{"compound": "LaGa6Si", "space_group": "P4/mmm", "method": "PBEsol", "mean atomic volume [Å^3/atom]": 19}
{"compound": "Hf2InN", "space_group": "P63/mmc", "system": "(11-20)-plane biaxial strain: +1%", "method": "HSE06", "near-Fermi-level density of states (DOS, window half-width ≈ 0.2 eV) [states/eV per atom]": 0.306, "strain energy per atom [meV/atom]": 3.137, "avg. in-plane stress (+ = tension) [GPa]": 3.052}
{"compound": "ScSeF", "space_group": "C2/m", "method": "r²SCAN+D3(BJ)", "remark": "without LO-TO splitting", "maximum zone-center phonon frequency (no LO-TO splitting) [1/cm]": 391}
{"compound": "Ga2AlB2P5", "space_group": "Cm", "method": "r2SCAN", "crystallographic density Dx [g/cm3]": 3.438, "avg. NN distance rNN [Å]": 2.117, "lattice parameter a [Å]": 18.94, "lattice constant b [Å]": 3.576, "unit cell dimension c [Å]": 5.075, "cell angle beta (conventional cell) [deg]": 105.4}
{"compound": "CaNb2O5", "space_group": "Pmmn", "method": "PBEsol", "crystallographic density Dx [g/cm3]": 4.694, "avg. NN distance rNN [Å]": 1.951, "lattice parameter a [Å]": 3.630, "lattice constant b [Å]": 12.17, "unit cell dimension c [Å]": 4.899, "mean distance between the Nb site and its first-shell neighbors [Å]": 1.799}
{"compound": "SrHgSi", "space_group": "P63/mmc", "system": "+2.4% uniaxial deformation along [0001]", "method": "SOGGA", "mean atomic volume [Å^3/atom]": 25}
{"compound": "TiPtSe3Te", "space_group": "P3m1", "system": "keeping the HfPtSe3Te lattice", "method": "r²SCAN+D3(BJ)", "wavenumber of the lowest-lying optical phonon at the Brillouin zone centre (negative if imaginary) [1/cm]": 19.66}
{"compound": "NiPtF6", "space_group": "R-3", "system": "(10-10)-plane biaxial strain: -1.5%", "method": "PBEsol+SOC", "magnetic moment per atom [μ_B/atom]": 0.2, "experimental value": "unstrained NiPtF6 (LiSbF6 type, R-3): saturation moment per atom = 0.136 μB (4.2 K, magnetization vs 1/H)"}
{"compound": "Pb2CdS3", "space_group": "Immm", "method": "mBJ", "remark": "doubtful", "CBM effective mass [m0]": 0.31}
{"compound": "Zr2Sn2PtS10", "space_group": "P-3m1", "method": "r²SCAN+D3(BJ)", "mean atomic volume [Å^3/atom]": 22}
{"compound": "CaHfIr2Al", "space_group": "I-4m2", "method": "SOGGA11", "remark": "without LO-TO splitting", "maximum zone-center phonon frequency (no LO-TO splitting) [1/cm]": 299}
{"compound": "MgCu4P2", "space_group": "P42/mnm", "system": "-2.4% biaxial strain in the (001) plane, other dimensions held", "method": "PBEsol", "remark": "without LO-TO splitting", "maximum zone-center phonon frequency (no LO-TO splitting) [1/cm]": 400}
{"compound": "RuPtNi2Ge2", "space_group": "P4mm", "method": "r2SCAN", "orientationally averaged ρλ figure of merit [10⁻¹⁶ Ω m²]": 14.72, "resistivity–mean free path product in the basal plane [10⁻¹⁶ Ω m²]": 14.02, "out-of-plane (c-axis) ρλ product [10⁻¹⁶ Ω m²]": 16.33}
{"compound": "Mg2SeTe", "space_group": "R-3m", "method": "r2SCAN", "crystallographic density Dx [g/cm3]": 4.536, "avg. NN distance rNN [Å]": 2.828, "lattice parameter a [Å]": 4.041, "unit cell dimension c [Å]": 19.82, "mean distance between the magnesium site and the 6 closest atoms [Å]": 2.860}
{"compound": "Cs2Be2Br3Cl3", "space_group": "P1", "method": "RS-DDH", "calculated electronic band gap [eV]": 8.0}
{"compound": "CuScTe2", "space_group": "R3m", "method": "MACE-MPA-0 (machine-learned potential)", "mean atomic volume [Å^3/atom]": 31}
{"compound": "PbHgSeTe", "space_group": "P-6m2", "method": "rVV10", "near-Fermi-level density of states (DOS, window half-width ≈ 0.2 eV) [states/eV per atom]": 0.180}
{"compound": "AlGaN2", "space_group": "P4/mmm", "system": "1/1 SL", "method": "HSE06", "calculated electronic band gap [eV]": 2.5}
{"compound": "Fe2AlSi", "space_group": "P4/mmm", "system": "(100)-plane biaxial strain: -1.2%", "method": "r2SCAN", "wavenumber of the lowest-lying optical phonon at the Brillouin zone centre (negative if imaginary) [1/cm]": 226.8}
{"compound": "Mn2AlB2 MAB phase", "system": "+1% uniaxial deformation along [100]", "method": "PBEsol", "calculated electronic band gap [eV]": 0.0, "experimental value": "unstrained Mn2AlB2 (Cmmm): band gap = 0 eV (metallic, no gap)"}
{"compound": "NaTaF6", "space_group": "Fm-3m", "method": "PBEsol+D3(BJ)-ATM", "bulk modulus B [GPa]": 25, "experimental value": "bulk modulus = 14.47 GPa (high-pressure powder diffraction)"}
{"compound": "Sc4Se3SCl4", "space_group": "Fmm2", "system": "(001)-plane biaxial strain: +2%", "method": "rVV10", "remark": "without LO-TO splitting", "maximum zone-center phonon frequency (no LO-TO splitting) [1/cm]": 302}
{"compound": "CrSi2", "space_group": "Fddd", "system": "+3% biaxial strain in the (001) plane", "method": "PET-OMat-S (machine-learned potential)", "remark": "without LO-TO splitting", "maximum zone-center phonon frequency (no LO-TO splitting) [1/cm]": 493, "experimental value": "CrSi2 (P6222): highest zone-centre phonon = 456 cm⁻¹ (the highest Raman-active mode, at 295 K, by Raman spectroscopy, on a single crystal)"}
{"compound": "Ca3Zn3BiSb2H3", "space_group": "R3", "method": "PBEsol", "CBM effective mass [m0]": 0.23}